Relaxed structures from a DFT study of interstitial P in BeO (P63mc)

They can include metastable forms and reference structures, such as a clean host or a free molecule. Learned potentials proposed many of the starting structures, and made any amorphous part.

A periodic cell (Be112O112P, charge -2, net moment 1 μB), relaxed in r2SCAN with forces of up to 0.19 eV/Å left:
225
Lattice="-1.3454 11.6517 -4.3705 -9.4179 6.991 4.3705 9.4179 -2.3303 8.741" pbc="T T T"
O -1.361 8.573 -2.747
O -2.684 10.911 -2.722
O 0.005 10.879 -2.713
O -4.074 13.198 -2.713
Be -1.347 10.128 -2.192
Be -2.667 12.508 -2.205
O -1.461 5.504 -0.659
O -0.011 7.856 -0.647
O -2.705 7.813 -0.535
O -4.033 10.124 -0.536
O -1.35 10.133 -0.542
O 1.351 10.114 -0.533
O -5.39 12.414 -0.544
O -2.688 12.46 -0.544
O -6.765 14.751 -0.535
Be -0.012 6.247 -0.31
Be 0.047 1.537 -0.079
Be -2.722 6.261 0.01
Be 1.331 8.546 -0.007
Be -4.041 8.575 0.013
Be -1.343 8.567 -0.012
Be -5.386 10.877 0.004
Be -2.688 10.91 -0.011
Be 0.001 10.898 -0.009
Be 2.704 10.867 0.012
Be -6.723 13.207 -0.024
Be -4.052 13.195 0.018
Be -8.082 15.532 -0.007
Be -5.421 15.532 0.033
Be -9.409 17.846 0.004
Be -1.466 4.083 0.276
O -0.014 4.121 0.772
O -8.041 10.888 1.535
O 0.043 1.598 1.608
P 0.012 6.052 1.631
O -6.746 8.557 1.646
O -1.374 8.626 1.649
O -2.7 10.908 1.645
O 0.003 10.897 1.649
O -9.428 13.223 1.603
O -6.699 13.228 1.6
O -1.341 13.211 1.644
O -8.068 15.547 1.629
O -4.245 3.88 1.659
O -5.46 6.235 1.658
O 2.85 6.22 1.667
O -2.887 6.308 1.668
O -4.064 8.592 1.658
O 1.371 8.614 1.653
O 4.048 8.557 1.658
O -5.386 10.887 1.65
O 2.71 10.89 1.658
O -4.037 13.196 1.667
O -5.396 15.539 1.679
O -1.903 4.012 1.815
O 1.73 3.829 2.037
Be 0.255 3.247 2.058
Be -8.044 12.43 2.069
Be -9.427 14.8 2.121
Be 1.364 0.811 2.172
Be -4.141 5.439 2.187
Be 4.128 5.42 2.197
Be -5.404 7.787 2.189
Be -2.722 7.805 2.194
Be 2.703 7.756 2.187
Be -6.744 10.109 2.195
Be -4.047 10.124 2.191
Be -1.363 10.148 2.18
Be 1.367 10.138 2.185
Be 4.053 10.107 2.192
Be -5.386 12.43 2.192
Be -2.688 12.445 2.183
Be -0.001 12.439 2.187
Be -6.736 14.755 2.19
Be -4.042 14.752 2.188
Be -8.075 17.095 2.189
Be 2.912 3.021 2.309
Be -2.921 3.071 2.269
Be -0.006 7.977 2.261
Be 1.67 5.322 2.376
Be -1.695 5.408 2.368
O -9.187 9.8 3.463
O -8.016 12.447 3.638
O 1.362 0.798 3.837
O -0.003 3.142 3.831
O 5.43 3.093 3.849
O -6.733 5.417 3.835
O -8.018 7.685 3.83
O -5.37 7.77 3.839
O 2.705 7.776 3.847
O 5.388 7.768 3.837
O -6.701 10.106 3.849
O -4.022 10.105 3.837
O -1.346 10.116 3.834
O 1.352 10.113 3.837
O 4.045 10.109 3.838
O -5.37 12.425 3.837
O -2.686 12.431 3.835
O -0.01 12.429 3.835
O -4.045 14.748 3.841
O -6.736 14.757 3.844
O 4.072 0.752 3.855
O -2.779 3.067 3.914
O -4.074 5.431 3.855
O 4.083 5.426 3.865
O -2.695 7.783 3.854
O 0.002 7.832 3.889
O 2.823 3.036 3.979
O -1.445 5.439 3.987
O 1.448 5.439 4.008
Be -8.258 10.88 4.16
Be 0.006 1.6 4.341
Be 0.004 6.198 4.315
Be 2.731 1.522 4.418
Be 5.407 1.546 4.392
Be -1.373 3.862 4.353
Be 1.396 3.854 4.356
Be 4.096 3.873 4.43
Be -5.399 6.216 4.374
Be -2.744 6.229 4.433
Be 2.748 6.226 4.434
Be 5.402 6.221 4.38
Be -6.724 8.56 4.377
Be -4.036 8.555 4.375
Be -1.356 8.559 4.389
Be 1.364 8.555 4.386
Be 4.048 8.556 4.364
Be 6.731 8.559 4.369
Be -5.388 10.87 4.394
Be -2.688 10.882 4.37
Be 0.002 10.879 4.365
Be 2.699 10.879 4.371
Be -6.746 13.174 4.37
Be -4.036 13.199 4.373
Be -1.349 13.208 4.368
Be 1.333 13.204 4.369
Be -5.387 15.524 4.381
Be -2.699 15.528 4.361
O 6.736 -0.769 6.022
O 5.397 1.561 6.041
O -1.353 3.858 6.034
O 1.358 3.857 6.04
O 6.711 3.909 5.99
O -5.379 6.201 6.03
O 0.001 6.205 6.02
O 5.396 6.236 6.03
O -6.66 8.503 6.039
O -4.011 8.536 6.031
O -1.345 8.542 6.029
O 1.359 8.539 6.025
O 4.043 8.544 6.014
O -5.244 10.859 6.044
O -2.644 10.873 6.02
O 0.003 10.869 6.012
O 2.672 10.861 6.018
O -3.982 13.207 6.023
O -1.348 13.204 6.016
O 1.277 13.201 6.017
O -2.7 15.525 6.013
O 2.706 1.532 6.059
O 4.062 3.898 6.068
O -2.72 6.22 6.061
O 2.733 6.224 6.06
Be 0.003 3.106 6.548
Be 8.04 3.092 6.505
Be -1.352 5.421 6.525
Be 1.359 5.424 6.523
Be 0.005 7.747 6.532
Be 1.344 10.089 6.542
Be 4.03 10.082 6.549
Be -0.027 12.425 6.549
Be -1.356 14.762 6.547
Be 4.057 0.78 6.576
Be 6.767 0.791 6.593
Be 2.702 3.102 6.563
Be 5.395 3.113 6.583
Be -4.047 5.428 6.581
Be 4.062 5.448 6.588
Be 6.731 5.452 6.555
Be -5.351 7.739 6.568
Be -2.686 7.761 6.571
Be 2.71 7.766 6.558
Be 5.398 7.794 6.555
Be -3.963 10.086 6.566
Be -1.326 10.09 6.551
Be -2.669 12.427 6.552
Be 2.589 12.417 6.558
Be -4.031 14.758 6.554
O 8.073 -1.57 8.189
O 4.025 0.772 8.21
O 6.735 0.797 8.234
O -0.005 3.102 8.207
O 2.684 3.101 8.213
O 5.354 3.116 8.225
O -4.036 5.426 8.225
O -1.363 5.415 8.172
O 1.363 5.421 8.173
O 4.042 5.448 8.228
O -2.682 7.757 8.208
O 0.004 7.754 8.17
O 2.706 7.764 8.188
O -1.336 10.096 8.189
O 1.343 10.104 8.176
O -2.681 12.429 8.197
O -0.015 12.429 8.196
O -1.35 14.756 8.198
Be 6.752 -0.744 8.748
Be 1.34 3.881 8.733
Be -2.683 6.207 8.742
Be -0.001 6.17 8.668
Be 2.685 6.216 8.738
Be -1.338 8.535 8.716
Be 1.359 8.541 8.683
Be -2.675 10.879 8.736
Be -0.003 10.876 8.715
Be -1.355 13.215 8.728
Be 5.36 1.556 8.769
Be 4.017 3.889 8.754
O -0.012 6.123 10.255
O -1.341 8.538 10.335
O 1.324 3.873 10.381
Be 0.031 7.697 10.754
Be 2.648 3.108 10.925
Be -1.338 5.434 10.902
Be 1.332 5.437 10.917

A periodic cell (Be52O52P, charge +1), relaxed in r2SCAN with forces of up to 0.38 eV/Å left:
105
Lattice="6.7271 6.991 0 -2.6908 9.3213 0 4.0363 2.3303 8.741" pbc="T T T"
P 6.047 6.459 1.394
O 1.319 3.832 1.649
O -0.021 6.187 1.639
O 2.495 6.194 1.634
O 6.601 8.204 1.614
O -1.122 8.517 1.604
O 1.383 8.571 1.64
O 3.926 8.777 1.624
O -0.01 10.889 1.645
O 5.398 10.861 1.645
O 2.654 10.974 1.644
O 4.025 3.961 1.66
O 4.094 13.177 1.65
O 4.624 6.677 1.948
Be 2.695 3.101 2.181
Be 1.269 5.417 2.184
Be 0.125 7.732 2.171
Be 2.674 7.783 2.157
Be -1.239 10.026 2.212
Be 1.361 10.121 2.169
Be 3.971 10.232 2.181
Be 6.718 10.21 2.228
Be 5.405 12.397 2.181
Be 2.687 12.501 2.189
Be 3.769 5.431 2.292
Be 5.059 8.1 2.437
Be 4.404 14.573 2.408
O 2.699 3.099 3.828
O 1.337 5.425 3.832
O 0.032 7.75 3.821
O 8.088 7.749 3.831
O 2.72 7.762 3.818
O 1.36 10.1 3.82
O 4.041 10.12 3.832
O 6.733 10.076 3.807
O 5.398 12.411 3.836
O 2.707 12.452 3.831
O 4.007 5.411 3.899
O 5.372 7.834 3.946
O 4.113 14.714 3.954
Be 1.37 8.528 4.337
Be 2.706 10.898 4.343
Be 1.352 3.887 4.355
Be 4.051 3.877 4.378
Be 2.682 6.214 4.397
Be 5.389 6.202 4.39
Be 6.751 8.545 4.401
Be 4.002 8.577 4.447
Be 0.021 10.872 4.354
Be 5.386 10.872 4.382
Be 4.058 13.168 4.428
Be 6.736 13.196 4.38
Be 5.438 15.527 4.424
O 4.066 3.883 6.003
O 2.703 6.208 6.028
O 5.401 6.208 6.031
O 1.372 8.506 5.959
O 4.038 8.547 6.044
O 6.754 8.549 6.026
O 9.448 8.543 6.01
O 2.741 10.882 5.967
O 5.411 10.871 6.013
O 8.064 10.891 5.973
O 4.059 13.19 6.049
O 6.732 13.212 6.018
O 5.413 15.542 6.037
Be 1.435 10.047 6.428
Be 2.688 3.162 6.451
Be 4.054 5.434 6.544
Be 8.078 7.762 6.535
Be 4.075 10.098 6.542
Be 2.713 12.417 6.532
Be 8.074 12.442 6.543
Be 2.704 7.753 6.558
Be 5.398 7.761 6.556
Be 6.749 10.101 6.556
Be 5.405 12.425 6.565
Be 4.06 14.754 6.563
Be 6.754 14.762 6.552
O 1.505 10.003 8.004
O 9.389 10.194 8.048
O 4.055 5.41 8.217
O 6.754 5.444 8.214
O 2.726 7.736 8.198
O 5.404 7.744 8.191
O 8.117 7.793 8.178
O 4.113 10.079 8.175
O 6.753 10.105 8.204
O 2.704 12.408 8.184
O 5.398 12.436 8.21
O 8.068 12.468 8.183
O 6.752 14.786 8.202
Be 9.552 8.573 8.262
Be 4.024 3.851 8.615
Be 2.792 10.833 8.65
Be 5.398 6.201 8.723
Be 4.066 8.523 8.718
Be 6.733 8.548 8.738
Be 5.419 10.883 8.732
Be 8.059 10.931 8.705
Be 4.051 13.209 8.726
Be 6.729 13.243 8.731
Be 9.43 13.193 8.716
Be 8.125 15.522 8.697
Be 5.411 15.575 8.734

A periodic cell (Be52O52P, charge -2, net moment 1 μB), relaxed in HSE06 with forces of up to 0.13 eV/Å left:
105
Lattice="6.7271 6.991 0 -2.6908 9.3213 0 4.0363 2.3303 8.741" pbc="T T T"
Be 4.077 8.598 0
Be 1.37 13.232 0.004
Be 5.238 11.134 0.219
O -0.054 4.28 0.649
P 0.032 6.091 1.629
O 2.86 6.232 1.641
O 5.453 6.294 1.639
O 1.382 8.605 1.64
O -1.343 8.654 1.647
O 6.738 8.667 1.59
O 0.028 10.871 1.637
O 2.594 10.902 1.646
O 3.938 13.286 1.65
O 4.017 8.561 1.65
O 1.425 13.236 1.655
O 1.67 3.845 1.841
O 4.98 10.936 1.871
Be 6.791 10.36 1.977
Be 5.417 7.87 2.144
Be -1.364 10.212 2.148
Be 2.848 3.059 2.241
Be 4.152 5.469 2.166
Be 2.704 7.749 2.168
Be 1.331 10.122 2.173
Be 2.69 12.45 2.174
Be 4.078 14.812 2.171
Be 1.682 5.32 2.325
Be 0.004 8.004 2.255
Be 3.861 10.061 2.271
Be 5.095 12.392 2.381
O 4.1 5.453 3.819
O 2.707 7.772 3.831
O 5.412 7.826 3.796
O 8.086 7.817 3.813
O 1.356 10.113 3.831
O 6.746 10.176 3.825
O 2.73 12.437 3.826
O 4.079 14.791 3.821
O 2.768 3.076 3.886
O 0.016 7.848 3.88
O 3.983 10.078 3.911
O 1.466 5.436 3.959
O 5.327 12.456 3.986
Be 4.08 3.875 4.347
Be 5.438 6.261 4.313
Be 6.758 8.634 4.311
Be 6.765 13.216 4.324
Be 1.389 3.884 4.371
Be 2.76 6.23 4.403
Be 4.046 8.549 4.367
Be 1.37 8.574 4.37
Be 0.024 10.881 4.384
Be 2.686 10.897 4.389
Be 5.391 10.883 4.361
Be 4.029 13.251 4.43
Be 5.392 15.588 4.381
O 4.064 3.837 5.929
O 5.457 6.259 5.911
O 2.757 6.235 6.018
O 1.353 8.586 5.982
O 4.063 8.558 5.995
O 6.791 8.6 5.954
O 9.441 8.552 6.023
O 2.698 10.9 6.009
O 5.422 10.896 6.011
O 8.113 10.899 6.043
O 6.771 13.238 6.022
O 5.402 15.572 6.018
O 4.043 13.246 6.053
Be 4.135 5.405 6.444
Be 5.463 7.791 6.45
Be 2.727 3.13 6.54
Be 2.682 7.784 6.504
Be 4.065 10.144 6.491
Be 6.767 10.128 6.546
Be 5.417 12.457 6.537
Be 6.748 14.786 6.546
Be 8.099 7.798 6.552
Be 1.368 10.123 6.556
Be 2.707 12.454 6.574
Be 8.137 12.466 6.57
Be 4.053 14.799 6.583
O 4.382 5.158 7.885
O 5.516 7.819 8.015
O 2.57 7.89 8.062
O 4.08 10.159 8.087
O 6.82 5.459 8.205
O 8.124 7.801 8.197
O 6.769 10.135 8.199
O 9.446 10.125 8.188
O 2.772 12.364 8.203
O 5.423 12.445 8.181
O 8.115 12.485 8.23
O 6.741 14.791 8.193
O 8.089 17.145 8.199
Be 4.072 8.553 8.414
Be 4.119 3.887 8.667
Be 5.297 6.247 8.668
Be 6.76 8.56 8.717
Be 9.45 8.598 8.732
Be 2.753 10.868 8.729
Be 5.403 10.887 8.711
Be 4.069 13.235 8.718
Be 6.729 13.235 8.736
Be 8.058 15.614 8.726

A periodic cell (Be52O52P, charge -2, net moment 1 μB), relaxed in HSE06 with forces of up to 0.13 eV/Å left:
105
Lattice="6.7271 6.991 0 -2.6908 9.3213 0 4.0363 2.3303 8.741" pbc="T T T"
Be -1.269 8.528 0.027
Be 0.064 10.879 0.039
Be 2.682 10.911 0.002
Be 1.421 13.258 0.028
Be 5.218 11.033 0.186
O -0.191 3.368 0.299
P 0.015 6.193 1.617
O 2.846 6.26 1.636
O 5.453 6.291 1.638
O 4.042 8.592 1.646
O 1.503 3.945 1.742
O 4.076 3.939 1.678
O 6.772 8.549 1.714
O -1.29 8.59 1.696
O 1.402 8.641 1.675
O 0.028 10.894 1.685
O 2.634 10.926 1.658
O 3.932 13.284 1.651
Be 6.7 10.217 1.894
O 5.09 10.979 1.854
Be 2.732 3.117 2.185
Be 4.148 5.49 2.154
Be 2.724 7.797 2.179
Be 5.428 7.855 2.159
Be -1.343 10.16 2.2
Be 1.356 10.168 2.212
Be 2.669 12.468 2.186
Be 4.087 14.809 2.18
Be 1.7 5.381 2.308
Be 3.921 10.107 2.27
Be 0.069 8.037 2.37
Be 5.098 12.43 2.368
O 2.689 3.101 3.812
O 4.073 5.479 3.79
O 2.703 7.799 3.843
O 5.388 7.858 3.784
O 2.719 12.455 3.816
O 4.08 14.795 3.808
O 1.427 5.466 3.914
O 8.087 7.804 3.86
O 1.357 10.143 3.86
O 3.991 10.114 3.904
O 6.724 10.175 3.855
O 0.025 7.874 3.951
O 5.338 12.474 3.967
Be 5.444 6.301 4.242
Be 4.033 3.867 4.268
Be 6.747 8.638 4.32
Be 1.342 3.896 4.365
Be 2.74 6.255 4.385
Be 1.377 8.61 4.423
Be 4.045 8.581 4.377
Be 0.006 10.904 4.389
Be 2.688 10.933 4.438
Be 5.389 10.899 4.382
Be 4.022 13.263 4.436
Be 6.744 13.251 4.369
Be 5.371 15.594 4.444
O 3.96 3.822 5.806
O 5.46 6.359 5.781
O 2.752 6.229 6.017
O 1.363 8.592 6.03
O 4.049 8.58 6.014
O 6.772 8.616 5.984
O 9.428 8.566 6.032
O 2.693 10.915 6.038
O 5.4 10.911 6.033
O 8.077 10.915 6.034
O 6.762 13.248 6.033
O 4.065 13.254 6.041
O 5.381 15.579 6.063
Be 4.162 5.418 6.228
Be 5.449 7.8 6.429
Be 2.703 3.146 6.513
Be 2.686 7.779 6.519
Be 4.031 10.176 6.521
Be 8.091 7.798 6.561
Be 6.744 10.138 6.551
Be 1.386 10.161 6.57
Be 5.396 12.467 6.554
Be 8.108 12.465 6.571
Be 6.725 14.806 6.567
Be 6.591 5.438 6.667
Be 2.65 12.749 6.724
O 4.933 4.949 7.42
O 5.475 7.7 8.033
O 2.624 7.797 8.105
O 4.093 10.102 8.141
O 8.14 7.829 8.211
O 6.759 10.111 8.212
O 9.485 10.201 8.172
O 5.427 12.432 8.206
O 8.056 12.477 8.222
O 6.771 14.799 8.213
O 8.11 17.135 8.221
O 6.916 5.453 8.304
O 2.815 12.334 8.317
Be 4.09 8.472 8.394
Be 5.33 6.118 8.589
Be 4.128 4.121 8.657
Be 6.759 8.537 8.708
Be 9.488 8.643 8.727
Be 5.409 10.884 8.735
Be 8.114 10.931 8.735
Be 8.084 15.595 8.732

A periodic cell (Be52O52P, charge -2, net moment 1 μB), relaxed in DD-RSH-CAM with forces of up to 0.13 eV/Å left:
105
Lattice="6.7271 6.991 0 -2.6908 9.3213 0 4.0363 2.3303 8.741" pbc="T T T"
Be 1.353 13.232 0.009
Be 5.275 11.122 0.266
O -0.005 4.179 0.721
P 0.049 6.067 1.614
O 2.862 6.24 1.646
O 5.446 6.305 1.637
O -1.335 8.648 1.644
O 1.376 8.602 1.638
O 4.023 8.575 1.645
O 6.763 8.65 1.586
O 0.022 10.874 1.644
O 2.558 10.901 1.641
O 3.928 13.317 1.647
O 1.428 13.236 1.657
O 4.888 11.017 1.822
Be 0.223 3.304 2.002
O 1.698 3.858 2.005
Be 5.419 7.879 2.142
Be 4.148 5.47 2.166
Be 2.713 7.759 2.167
Be 1.321 10.117 2.174
Be -1.352 10.196 2.151
Be 2.696 12.452 2.165
Be 4.07 14.824 2.166
Be 2.874 3.054 2.275
Be 0.007 7.996 2.26
Be 3.85 10.086 2.252
Be 1.694 5.338 2.366
Be 5.086 12.42 2.368
O 4.102 5.452 3.821
O 2.712 7.775 3.829
O 5.414 7.826 3.792
O 8.09 7.812 3.817
O 1.356 10.101 3.837
O 6.746 10.165 3.834
O 2.738 12.435 3.824
O 4.08 14.797 3.818
O 2.8 3.049 3.923
O 0.017 7.847 3.882
O 3.991 10.085 3.894
O 1.461 5.457 3.985
O 5.331 12.46 3.978
Be 5.44 6.261 4.31
Be 6.761 8.629 4.317
Be 5.398 10.887 4.35
Be 6.763 13.22 4.346
Be 1.401 3.885 4.355
Be 4.091 3.863 4.351
Be 2.76 6.237 4.408
Be 1.372 8.569 4.375
Be 4.047 8.56 4.352
Be 0.031 10.868 4.4
Be 2.69 10.892 4.379
Be 4.035 13.25 4.422
Be 5.393 15.586 4.383
O 4.07 3.829 5.922
O 5.455 6.261 5.904
O 2.754 6.241 6.013
O 9.441 8.542 6.036
O 1.358 8.576 5.991
O 4.059 8.566 5.979
O 6.786 8.6 5.959
O 2.7 10.9 6.001
O 5.417 10.9 6.006
O 8.113 10.895 6.042
O 4.043 13.246 6.046
O 6.766 13.239 6.034
O 5.403 15.568 6.021
Be 4.12 5.395 6.404
Be 5.453 7.8 6.431
Be 2.725 3.127 6.533
Be 2.688 7.779 6.516
Be 6.764 10.132 6.543
Be 4.064 10.15 6.484
Be 5.415 12.457 6.541
Be 8.095 7.794 6.552
Be 1.371 10.118 6.555
Be 2.709 12.452 6.565
Be 8.139 12.463 6.575
Be 4.053 14.797 6.573
Be 6.748 14.783 6.554
O 4.343 5.161 7.839
O 5.481 7.811 7.996
O 2.596 7.87 8.08
O 4.073 10.174 8.08
O 6.786 5.473 8.206
O 8.114 7.799 8.194
O 6.759 10.129 8.2
O 9.444 10.12 8.185
O 2.764 12.376 8.197
O 5.412 12.453 8.182
O 8.109 12.48 8.229
O 6.734 14.793 8.198
O 8.09 17.14 8.195
Be 4.064 8.589 8.409
Be 5.222 6.255 8.528
Be 4.113 3.894 8.647
Be 6.751 8.553 8.718
Be 9.447 8.596 8.731
Be 2.744 10.881 8.722
Be 5.401 10.896 8.707
Be 8.11 10.932 8.736
Be 4.058 13.246 8.724
Be 6.728 13.232 8.737
Be 8.063 15.608 8.727

A periodic cell (Be52O52P, charge -2, net moment 1 μB), relaxed in DD-RSH-CAM with forces of up to 0.24 eV/Å left:
105
Lattice="6.7271 6.991 0 -2.6908 9.3213 0 4.0363 2.3303 8.741" pbc="T T T"
Be -1.273 8.548 0.008
Be 0.062 10.889 0.04
Be 2.684 10.911 0.005
Be 1.404 13.256 0.028
Be 5.231 11.028 0.194
O -0.165 3.384 0.306
P -0.003 6.191 1.62
O 2.828 6.25 1.646
O 5.448 6.285 1.639
O 4.039 8.582 1.648
O 4.075 3.937 1.677
O -1.291 8.595 1.687
O 6.768 8.552 1.718
O 1.408 8.658 1.672
O 0.028 10.905 1.681
O 2.636 10.928 1.659
O 3.947 13.274 1.655
O 1.491 3.942 1.813
O 5.094 10.951 1.847
Be 6.721 10.218 1.862
Be 2.724 3.118 2.202
Be 4.143 5.488 2.159
Be 2.721 7.798 2.179
Be 5.429 7.854 2.166
Be -1.344 10.163 2.197
Be 1.358 10.174 2.209
Be 2.674 12.469 2.186
Be 4.091 14.804 2.179
Be 1.704 5.359 2.347
Be 3.926 10.1 2.27
Be 0.085 8.038 2.351
Be 5.114 12.39 2.377
O 2.696 3.094 3.826
O 4.076 5.478 3.797
O 2.703 7.797 3.842
O 5.392 7.852 3.787
O 2.719 12.45 3.817
O 4.084 14.794 3.805
O 1.424 5.471 3.929
O 8.087 7.807 3.859
O 0.026 7.875 3.944
O 1.353 10.138 3.855
O 3.996 10.105 3.897
O 6.723 10.171 3.912
O 5.33 12.463 3.976
Be 5.452 6.3 4.245
Be 4.038 3.853 4.273
Be 6.749 8.641 4.331
Be 1.339 3.892 4.377
Be 2.737 6.259 4.387
Be 1.375 8.608 4.421
Be 4.046 8.579 4.373
Be 0.01 10.9 4.389
Be 2.691 10.915 4.437
Be 5.392 10.892 4.401
Be 4.019 13.254 4.432
Be 6.736 13.251 4.377
Be 5.382 15.598 4.423
O 3.965 3.821 5.803
O 5.48 6.352 5.785
O 2.752 6.232 6.013
O 1.359 8.577 6.028
O 4.055 8.566 6.007
O 6.775 8.61 5.995
O 9.43 8.565 6.034
O 2.693 10.85 6.012
O 5.394 10.914 6.044
O 8.081 10.915 6.047
O 6.757 13.246 6.042
O 4.061 13.275 6.043
O 5.395 15.585 6.052
Be 4.154 5.422 6.203
Be 5.448 7.801 6.424
Be 2.709 3.144 6.511
Be 2.689 7.779 6.523
Be 4.024 10.172 6.516
Be 8.098 7.808 6.561
Be 6.741 10.138 6.551
Be 1.393 10.153 6.562
Be 5.387 12.466 6.558
Be 8.109 12.462 6.574
Be 3.997 14.801 6.606
Be 6.736 14.801 6.568
Be 2.641 12.871 6.76
O 4.881 4.954 7.411
O 5.463 7.701 8.023
O 2.624 7.798 8.109
O 4.085 10.118 8.128
O 8.134 7.828 8.212
O 6.752 10.11 8.216
O 9.481 10.2 8.177
O 5.424 12.443 8.208
O 8.059 12.477 8.226
O 6.762 14.8 8.215
O 8.107 17.135 8.221
O 6.892 5.468 8.275
O 2.809 12.359 8.312
Be 4.09 8.493 8.391
Be 5.311 6.103 8.482
Be 4.107 4.124 8.666
Be 6.752 8.534 8.709
Be 9.486 8.638 8.73
Be 5.404 10.89 8.73
Be 8.108 10.928 8.738
Be 8.081 15.594 8.729

A periodic cell (Be52O52P, charge -2, atomic moments summing to 0.8 μB), relaxed in HSE06:
105
Lattice="6.7271 6.991 0 -2.6908 9.3213 0 4.0363 2.3303 8.741" pbc="T T T"
Be 4.077 8.598 0
Be 1.37 13.233 0.005
Be 5.239 11.133 0.218
O -0.053 4.285 0.65
P 0.032 6.09 1.629
O 2.859 6.231 1.641
O 5.453 6.295 1.64
O 1.382 8.603 1.64
O -1.342 8.653 1.647
O 6.738 8.669 1.59
O 0.028 10.87 1.637
O 2.595 10.902 1.647
O 4.017 8.561 1.65
O 1.426 13.236 1.656
O 3.939 13.286 1.65
O 1.669 3.845 1.84
O 4.981 10.934 1.872
Be 6.79 10.361 1.979
Be 5.417 7.871 2.143
Be -1.364 10.212 2.148
Be 2.848 3.058 2.24
Be 4.152 5.469 2.166
Be 2.703 7.748 2.168
Be 1.331 10.12 2.173
Be 2.691 12.449 2.174
Be 4.079 14.811 2.171
Be 1.68 5.32 2.324
Be 0.004 8.001 2.254
Be 3.862 10.06 2.27
Be 5.097 12.392 2.38
O 4.1 5.453 3.818
O 2.708 7.772 3.83
O 5.412 7.825 3.796
O 8.086 7.817 3.812
O 1.356 10.113 3.831
O 6.746 10.177 3.824
O 2.73 12.437 3.827
O 4.079 14.79 3.821
O 2.768 3.076 3.885
O 0.015 7.846 3.879
O 3.983 10.078 3.91
O 1.465 5.437 3.958
O 5.327 12.456 3.985
Be 4.08 3.876 4.347
Be 5.438 6.261 4.312
Be 6.758 8.634 4.31
Be 6.766 13.216 4.323
Be 1.389 3.884 4.37
Be 2.761 6.23 4.402
Be 4.047 8.549 4.367
Be 1.37 8.573 4.37
Be 0.023 10.881 4.384
Be 2.686 10.897 4.389
Be 5.39 10.883 4.359
Be 4.029 13.252 4.43
Be 5.392 15.587 4.381
O 4.064 3.839 5.929
O 5.457 6.259 5.911
O 2.757 6.235 6.018
O 1.353 8.586 5.982
O 4.063 8.558 5.995
O 6.791 8.601 5.954
O 9.441 8.552 6.023
O 2.698 10.901 6.01
O 5.421 10.896 6.01
O 8.113 10.899 6.042
O 6.771 13.238 6.021
O 5.402 15.572 6.018
O 4.043 13.246 6.053
Be 4.135 5.407 6.445
Be 5.463 7.791 6.45
Be 2.727 3.13 6.54
Be 2.683 7.784 6.503
Be 4.065 10.144 6.491
Be 6.767 10.128 6.546
Be 5.417 12.457 6.537
Be 6.748 14.786 6.547
Be 8.099 7.798 6.553
Be 1.367 10.123 6.557
Be 2.707 12.455 6.575
Be 8.138 12.466 6.569
Be 4.052 14.799 6.583
O 4.381 5.16 7.886
O 5.516 7.819 8.015
O 2.57 7.89 8.062
O 4.08 10.159 8.087
O 6.819 5.46 8.206
O 8.125 7.801 8.197
O 6.769 10.135 8.199
O 9.446 10.125 8.188
O 2.77 12.365 8.205
O 5.423 12.445 8.181
O 8.116 12.485 8.229
O 6.741 14.791 8.194
O 8.089 17.145 8.2
Be 4.072 8.552 8.414
Be 4.118 3.889 8.668
Be 5.299 6.248 8.67
Be 6.76 8.561 8.718
Be 9.45 8.598 8.733
Be 2.753 10.868 8.73
Be 5.403 10.887 8.711
Be 4.068 13.235 8.719
Be 6.73 13.234 8.737
Be 8.058 15.613 8.727

A periodic cell (Be52O52P, charge -3), relaxed in HSE06 with forces of up to 0.25 eV/Å left:
105
Lattice="6.7271 6.991 0 -2.6908 9.3213 0 4.0363 2.3303 8.741" pbc="T T T"
Be -1.263 8.533 0.041
Be 0.07 10.88 0.036
Be 2.683 10.914 0
Be 1.434 13.259 0.03
Be 4.064 13.27 0.005
Be 5.213 11.055 0.198
O -0.202 3.387 0.284
O 2.837 6.23 1.641
O 5.448 6.288 1.642
O 4.025 8.572 1.648
O 1.546 3.856 1.707
O 4.096 3.931 1.679
P 0.033 6.197 1.67
O 6.756 8.574 1.71
O -1.333 8.659 1.695
O 1.406 8.659 1.664
O 0.04 10.881 1.682
O 2.631 10.927 1.658
O 3.943 13.28 1.656
Be 6.7 10.253 1.88
O 5.07 10.947 1.854
Be 2.764 3.089 2.186
Be 4.137 5.483 2.158
Be 2.688 7.765 2.171
Be 5.421 7.857 2.155
Be -1.355 10.181 2.197
Be 1.358 10.154 2.21
Be 2.69 12.466 2.188
Be 4.102 14.808 2.176
Be 1.612 5.318 2.281
Be 0.025 8.01 2.299
Be 3.905 10.088 2.268
Be 5.149 12.407 2.358
O 2.702 3.091 3.819
O 4.086 5.475 3.798
O 2.698 7.787 3.841
O 5.389 7.856 3.783
O 2.72 12.454 3.822
O 4.083 14.794 3.81
O 1.457 5.429 3.939
O 8.082 7.816 3.866
O 0.019 7.891 3.94
O 1.36 10.142 3.862
O 3.985 10.105 3.905
O 6.728 10.175 3.861
O 5.324 12.46 3.975
Be 5.449 6.299 4.245
Be 4.038 3.868 4.274
Be 6.745 8.641 4.324
Be 6.757 13.244 4.284
Be 1.352 3.889 4.376
Be 2.742 6.239 4.381
Be 1.369 8.602 4.41
Be 4.038 8.572 4.374
Be 0.009 10.899 4.392
Be 2.687 10.931 4.436
Be 5.39 10.897 4.379
Be 4.027 13.26 4.432
Be 5.38 15.594 4.437
O 3.962 3.828 5.817
O 5.462 6.364 5.787
O 2.759 6.234 6.026
O 1.367 8.595 6.027
O 4.049 8.582 6.006
O 6.769 8.615 5.99
O 9.429 8.566 6.039
O 2.689 10.921 6.033
O 5.406 10.911 6.026
O 8.081 10.906 6.047
O 4.065 13.258 6.041
O 6.768 13.251 6.018
O 5.382 15.582 6.062
Be 4.166 5.428 6.244
Be 5.439 7.805 6.448
Be 2.707 3.146 6.524
Be 2.696 7.786 6.529
Be 4.032 10.183 6.515
Be 5.407 12.473 6.54
Be 8.089 7.797 6.567
Be 6.742 10.136 6.559
Be 1.389 10.16 6.574
Be 8.108 12.47 6.563
Be 6.731 14.802 6.557
Be 6.59 5.441 6.677
Be 2.653 12.758 6.733
O 4.946 4.955 7.432
O 5.468 7.711 8.047
O 2.629 7.814 8.111
O 4.092 10.132 8.108
O 8.14 7.832 8.215
O 6.757 10.109 8.215
O 9.486 10.205 8.181
O 5.433 12.436 8.196
O 8.053 12.479 8.22
O 6.783 14.802 8.21
O 8.109 17.141 8.224
O 6.936 5.453 8.297
O 2.816 12.339 8.315
Be 4.08 8.525 8.468
Be 5.339 6.141 8.646
Be 4.127 4.138 8.669
Be 6.742 8.531 8.731
Be 9.487 8.644 8.736
Be 5.4 10.882 8.739
Be 8.106 10.931 8.739
